Computed values

PBEsol predicts that Mg2In4AlZnSn4 (I222) (biaxial ε_∥ = -1%, (010) plane) has a volume per atom of 24.0 A^3/atom.
MACE-MPA-0 (machine-learned potential) predicts that Au2HgSiSSe3 (Cm) has a volume per atom of 26.4 A^3/atom.
r2SCAN gives Ca2N2Br (C2/c) (biaxial ε_∥ = +0.5%, (010) plane) a strain energy of 0.229 meV atom⁻¹ and an average of the two in-plane principal stresses (tension taken as positive) of 0.499 GPa.
DD-RSH-CAM predicts that hexagonal gallium phosphide (external pressure of 4 GPa) has a calculated energy band gap of 2.20 eV. Experiment gives GaP (P63mc) a band gap of 2.19 eV (nanostructure, film, 10 K, photoluminescence excitation).
MACE-MPA-0+D3(BJ) (machine-learned potential) gives C6H13ClN2 (Cmc2_1) (external pressure of 2 GPa) (remark: doubtful: it relaxed to a cell whose proportions differ from the given one's by over 8%) a volume per atom of 8.5 A^3/atom. When C6H13ClN2 (Cmc21) at ambient pressure is measured, the volume is 8.37 Å³/atom (120 K, diffraction).
HSE06+D3 gives orthorhombic silicon disulfide (Ibam) (biaxial ε_∥ = -1.5%, (010) plane) a calculated direct band gap of 4.498 eV, a median of the energy distribution of optical transitions of 8.856 eV, a strain energy of 2.630 meV atom⁻¹ and an average of the two in-plane principal stresses (tension taken as positive) of -1.037 GPa.
evGW0@r2SCAN gives MgSiCl6 (R-3) a calculated energy band gap of 6.16 eV.
HSE06 predicts that Pb2Zn3S5 (R3m) has a volume per atom of 25.1 A^3/atom.
PBEsol predicts that Al3BP3Sb (Amm2) has a reciprocal of the direction-averaged inverse hole effective mass of 0.293 m0.
LDA predicts that C8H6N2S6 (P21/c) (at 0.5 GPa) has a reciprocal of the direction-averaged inverse hole effective mass of 1.029 m0.
vdW-DF2 gives AuBiCo6In4 (P3m1) (remark: doubtful: it includes the strain energy of another functional's geometry) a formation energy of 0.34 eV atom⁻¹.
PBEsol+DMFT predicts that Ti2Rh2CoCuAl2 (P-4m2) has a maximum long-time d-shell magnetic moment in the paramagnetic phase of 0.661 μB, a maximum instantaneous local moment of a d shell of 1.571 μB and a ratio of the quasiparticle effective mass to the band mass of 1.626.
HSE06 gives NbW7 (P4/mmm) (external pressure of 12 GPa) a volume per atom of 15.5 A^3/atom.
r2SCAN+rVV10 predicts that PbSnS2 (Amm2) has a volumetric mass density of 6.544 g/cm^3, a mean NN distance of 2.635 Å, a lattice parameter along the a axis of 4.146 Å, a length of lattice vector b of 4.102 Å, a lattice parameter c of 11.64 Å and an average distance from the S site to its first coordination shell of 2.826 Å. Experimentally, PbSnS2 (teallite, Pnma) has a density of 6.501 g/cm³.
PBEsol gives Nb4Mn4Ni4GaSi3 (P-43m) (remark: without LO-TO splitting) an ω_max(Γ) of 312 cm⁻¹.
PET-OMat-S (machine-learned potential) predicts that Cr3Co (Pm-3n) (+0.8% [001] uniaxial strain) has a strain energy of 0.765 meV atom⁻¹ and an applied uniaxial stress (σ > 0 for tension) of 2.726 GPa.
HSE06 predicts that Pt3AgCu2Al2 (Pmmm) has a Debye temperature from elastic constants of 334.9 K.
HSE06 gives BaSr3O8 (Fmmm) (-1% uniaxial strain along [001]) a calculated direct band gap of 4.192 eV, a strain energy of 0.975 meV atom⁻¹ and an applied uniaxial stress (σ > 0 for tension) of -1.818 GPa.
GW (G0W0 from HSE06) gives Cs2HgSe2 (C2/m) a calculated direct band gap of 3.594 eV. In the lab, Cs2HgSe2 (Pbam) shows an optical gap of 3.0 eV (at an unstated temperature, by diffuse reflectance, on a powder).
BEEF-vdW gives SrZn2Ga2 (P4/nmm) (remark: doubtful: it includes the strain energy of another functional's geometry) a formation energy of -0.34 eV atom⁻¹.
HSE06 gives Ir2CoPdSi2 (P3m1) (biaxial ε_∥ = -1%, (0001) plane) (remark: doubtful) a strain energy of 3.496 meV atom⁻¹ and an average of the two in-plane principal stresses (tension taken as positive) of -4.091 GPa.
GAM predicts that Sn2Ge2SSe3 (I4/mmm) (external pressure of 1 GPa) has a calculated energy band gap of 0.00 eV.
PBEsol gives ZnHg2S2Se (Cmc2_1) a formation energy of -0.36 eV atom⁻¹.
r2SCAN gives Cs5AuAs2 (R-3m) (remark: without LO-TO splitting) an ω_max(Γ) of 187 cm⁻¹.
PBEsol gives RuIr2AgCu4 (R-3m) (in the RuNi2AgCu4 lattice) a N(E) within ~0.2 eV of E_F of 1.089 states/eV per atom.
r2SCAN predicts that Rh2CoPtAl4 (R-3m) (+2% biaxial strain in the (0001) plane) has a magnetization M of 0.21 μB/atom.
PBEsol+DMFT gives Cr2CuN (Pmmn) a maximum long-time d-shell magnetic moment in the paramagnetic phase of 0.652 μB, a maximum instantaneous local moment of a d shell of 2.157 μB and a ratio of the quasiparticle effective mass to the band mass of 1.587.
PET-OMat-S (machine-learned potential) predicts that UTcC2 (Pnma) (applied [001]–[100] shear of +1.5%) has a strain energy of 1.442 meV atom⁻¹ and a shear stress of 2.571 GPa.
LDA predicts that rock-salt CsF (Fm-3m) has a reciprocal of the direction-averaged inverse hole effective mass of 1.536 m0.
PET-OMat-S (machine-learned potential) predicts that Fe8Cd (I4/mmm) has a formation energy of 0.15 eV atom⁻¹.
r2SCAN gives MnPbSb2O8 (Cmmm) a formation energy of -1.49 eV atom⁻¹.
RPA@r2SCAN gives Nb2WMo5 (Imm2) a formation energy of -0.06 eV atom⁻¹.